First-principles data

Q: What does DFT-r2SCAN give for CaCuP$_{2}$O$_{7}$ (P2$_{1}$/c)?
A: The site-resolved spin magnetic moment of Cu is 0.72 Bohr magnetons.

Q: What does DFT-PBE give for tetragonal U$_{3}$Si?
A: The E$_{f}$ is -0.25 eV/atom.
When U3Si (I4/mcm) is measured, the formation enthalpy is -22 kcal/mol (298 K).

Q: What does DFT-PBEsol give for Cs2AgF4 (Cmce) (remark: in its own antiferromagnetic order)?
A: The net spin moment is 0.00 μB/atom.
In the lab, Cs2AgF4 (Cmce) shows a saturation moment per atom of 0.1286 μB (saturation magnetization).

Q: What does r2SCAN+rVV10 give for spinel LiTi2O4 (Fd-3m)?
A: The E$_{f}$ is -3.14 eV/atom.

Q: What does BEEF-vdW give for Mn$_{3}$Sn (P6$_{3}$/mmc)?
A: The E$_{f}$ is 0.05 eV/atom.

Task: estimate the LAK result for cubic CeO$_{2}$.
Answer: zone-center TO phonon frequency 243 1/cm
As measured, it has a zone-centre TO phonon of 275 cm⁻¹ (F1u mode).

Task: estimate the optB86b-vdW result for cubic Hf3N4 (I-43d).
Answer: unit-cell parameter a 6.685 Å
As measured, it has a = 6.702 Å (powder).

Task: estimate the HSE06, corrected for spin-orbit coupling result for M'-YTaO4 (P2/c).
Answer: E$_{f}$ -3.40 eV/atom
Experimentally, it has a formation enthalpy of -2067 kJ/mol (M' monoclinic, powder, 298 K, oxide melt solution calorimetry with literature oxide enthalpies).

Task: estimate the PBE0 result for KH (Fm-3m).
Answer: E$_{f}$ -0.24 eV/atom
Measurements on KH (Fm-3m) find a formation enthalpy of -13.6 kcal/mol (298 K).

Task: estimate the r2SCAN0 result for LaSbS$_{2}$Br$_{2}$ (P2$_{1}$/c).
Answer: volume 29.8 Å3/atom
Experimentally, LaSbS2Br2 (P21/c) has a volume of 28.48 Å³/atom (diffraction).

Q: What does revTPSS give for 1T-NiTe$_{2}$?
A: The unit-cell parameter a is 3.826 Å and the lattice parameter c is 5.264 Å.
As measured, it has a = 3.83, c = 5.25 Å (melonite).

Q: What does r2SCAN-L give for rock-salt VN (remark: in its own antiferromagnetic order)?
A: The net spin moment is 0.00 μB/atom.

Q: What does BEEF-vdW give for Pd(IO$_{3}$)$_{2}$ (Pbca)?
A: The E$_{f}$ is -0.27 eV/atom.

Q: What does optB86b-vdW give for alpha-TeO$_{2}$ (P4$_{1}$2$_{1}$2)?
A: The unit-cell parameter a is 4.838 Å and the lattice parameter c is 7.528 Å.
In experiments on it, a = 4.81, c = 7.613 Å (paratellurite, tetragonal).

Q: What does DFT-PBE give for calcite-type MgCO$_{3}$?
A: The static relative permittivity is 7.2.
When it is measured, the static permittivity is 8.1 (298 K).

Task: estimate the DFT-HSE06 result for Ni$_{3}$TeO$_{6}$ (R3) (remark: in its own antiferromagnetic order).
Answer: net spin moment 0.00 μB/atom

Task: estimate the r2SCAN+D4 result for galena (PbS) (Fm-3m).
Answer: volume 26.3 Å3/atom
Experiment gives PbS (Fm-3m) a volume of 25.86 Å³/atom (120 K, diffraction).

Q: What does revPBE+D3 give for Ba4Ga4SnSe12 (P-421c)?
A: The unit-cell parameter a is 13.582 Å and the lattice parameter c is 6.430 Å.
When it is measured, a = 13.607, c = 6.51 Å (tetragonal).

Q: What does BEEF-vdW give for chalcopyrite CdSnAs2 (I-42d)?
A: The C$_{33}$ is 61.2 GPa, the C$_{44}$ is 29.5 GPa and the C$_{66}$ is 28.5 GPa.

Task: estimate the vdW-DF-cx result for phenacite (Be$_{2}$SiO$_{4}$).
Answer: incompressibility 175 GPa
Measurements on it find a bulk modulus of 212.8 GPa (phenacite, single crystal, 298 K, adiabatic).

Task: estimate the AM05 result for TiS$_{3}$ (P2$_{1}$/m) (remark: it relaxed far from the starting structure).
Answer: volume 26.1 Å3/atom
Experiment gives it a volume of 18.12 Å³/atom (293 K, diffraction).

Q: What does DFT-PBE give for 211 MAX phase Ti$_{2}$AlC?
A: The longitudinal sound speed c$_{l}$ is 8.50 km/s, the v$_{T}$ is 5.33 km/s and the Θ$_{D}$ is 725 K.
In experiments on it, the longitudinal speed of sound is 8500 m/s (211 MAX phase), the transverse speed of sound is 5400 m/s (211 MAX phase) and the Debye temperature is 746 K (211 MAX phase, calorimetric).

Task: estimate the RPBE result for 1:2 ordered perovskite Ba$_{3}$MgTa$_{2}$O$_{9}$.
Answer: volume 14.4 Å3/atom
As measured, it has a volume of 13.65 Å³/atom (diffraction).

Task: estimate the DFT-HSE06 result for chalcopyrite CuGaTe$_{2}$ (I$\bar{4}$2d).
Answer: shear modulus of a randomly oriented polycrystal 27.0 GPa, E (polycrystalline average) 69.1 GPa, polycrystalline Poisson's ratio ν 0.277, C$_{11}$ 74.9 GPa, C$_{12}$ 39.2 GPa and C$_{13}$ 40.1 GPa
As measured, it has a Young's modulus of 60.4 GPa (chalcopyrite, ultrasound).